Calculated properties

At the MACE-MPA-0 (machine-learned potential) level, monoclinic LuYO3 (P21/m, monoclinic) shows a mean atomic volume of 16.6 A^3/atom.
At the EAM (force field) level, D022 TaAl3 (I4/mmm) (-1.5% biaxial strain in the (100) plane) shows a mean atomic volume of 17.0 A^3/atom. When unstrained TaAl3 (I4/mmm) is measured, the volume is 15.75 Å³/atom (293 K, diffraction).